DFT results

In experiments on Ta (Im-3m), the plasma energy is 7.2 eV (295 K, Drude fit). Within r²SCAN, from the optical spectrum, body-centered cubic Ta is found to have a free-carrier plasma frequency ω$_{p}$ of 8.85 eV.
Pd5Ga2Ge [Pbam] was studied in r²SCAN, from the optical spectrum, where its free-carrier plasma frequency ω$_{p}$ equals 4.37 eV.
parkerite-type Bi$_{2}$Ni$_{3}$Se$_{2}$ was studied in r²SCAN+rVV10, from the optical spectrum, where its free-carrier plasma frequency ω$_{p}$ equals 3.66 eV.
Within r²SCAN, from the optical spectrum, B$_{4}$TaY [Pbam, No. 55] is found to have a free-carrier plasma frequency ω$_{p}$ of 2.18 eV.
Within r²SCAN, from the optical spectrum, AgCr$_{2}$Te$_{4}$ [Fd$\bar{3}$m, No. 227] is found to have a free-carrier plasma frequency ω$_{p}$ of 2.63 eV.
AlGa$_{2}$Y$_{6}$ [Pnma, No. 62] (wavelength: 555, thickness: 200) was studied in r²SCAN, from the optical spectrum, where its free-carrier plasma frequency ω$_{p}$ equals 1.57 eV.
Within r²SCAN+rVV10, from the optical spectrum, GeNi$_{8}$ [I4/mmm, No. 139] is found to have a free-carrier plasma frequency ω$_{p}$ of 5.44 eV.
OSn$_{3}$Ti$_{5}$ [P6$_{3}$/mcm, No. 193] was studied in r²SCAN, from the optical spectrum, where its free-carrier plasma frequency ω$_{p}$ equals 2.38 eV.
CMo$_{2}$ [P$\bar{3}$1m, No. 162] was studied in r²SCAN, from the optical spectrum, where its free-carrier plasma frequency ω$_{p}$ equals 4.68 eV.
AsOY$_{2}$ [Pmmn, No. 59] was studied in r²SCAN, from the optical spectrum, where its free-carrier plasma frequency ω$_{p}$ equals 2.23 eV.
GaIrSr$_{2}$ [R3m, No. 160] was studied in r²SCAN, from the optical spectrum, where its free-carrier plasma frequency ω$_{p}$ equals 3.38 eV.
MnP-type GeNi was studied in r²SCAN+rVV10, from the optical spectrum, where its free-carrier plasma frequency ω$_{p}$ equals 5.20 eV.
Within r²SCAN, from the optical spectrum, SrHgSn [P63mc] is found to have a free-carrier plasma frequency ω$_{p}$ of 1.50 eV.
Co$_{2}$Ga$_{4}$Mn [P4/mmm, No. 123] was studied in r²SCAN, from the optical spectrum, where its free-carrier plasma frequency ω$_{p}$ equals 1.95 eV.
AuBi$_{4}$Rh [P2$_{1}$/c, No. 14] was studied in r²SCAN+rVV10, from the optical spectrum, where its free-carrier plasma frequency ω$_{p}$ equals 3.24 eV.
CoHg$_{2}$La$_{6}$ [Amm2, No. 38] was studied in r²SCAN, from the optical spectrum, where its free-carrier plasma frequency ω$_{p}$ equals 2.13 eV.
SrY2O2 [I4/mmm] was studied in r²SCAN+rVV10, from the optical spectrum, where its free-carrier plasma frequency ω$_{p}$ equals 2.44 eV.
C$_{4}$Hf$_{2}$Ti$_{3}$ [C2/m, No. 12] was studied in r²SCAN, from the optical spectrum, where its free-carrier plasma frequency ω$_{p}$ equals 3.42 eV.
Within r²SCAN, from the optical spectrum, Fe$_{3}$Pb [Pmmn, No. 59] is found to have a free-carrier plasma frequency ω$_{p}$ of 4.65 eV.
Within r²SCAN, from the optical spectrum, GaNiSn [F$\bar{4}$3m, No. 216] is found to have a free-carrier plasma frequency ω$_{p}$ of 7.40 eV.
AlSr$_{2}$Zn [R3m, No. 160] was studied in r²SCAN, from the optical spectrum, where its free-carrier plasma frequency ω$_{p}$ equals 3.46 eV.
Bi$_{2}$NiTi$_{4}$ [I4/mcm, No. 140] was studied in r²SCAN, from the optical spectrum, where its free-carrier plasma frequency ω$_{p}$ equals 1.10 eV.
Sc2Mo [P4/nmm] (wavelength: 633, thickness: 10) was studied in PBEsol, from the optical spectrum, where its free-carrier plasma frequency ω$_{p}$ equals 3.21 eV.
Within r²SCAN+rVV10, from the optical spectrum, SrIrIn2 [Cmcm] is found to have a free-carrier plasma frequency ω$_{p}$ of 4.24 eV.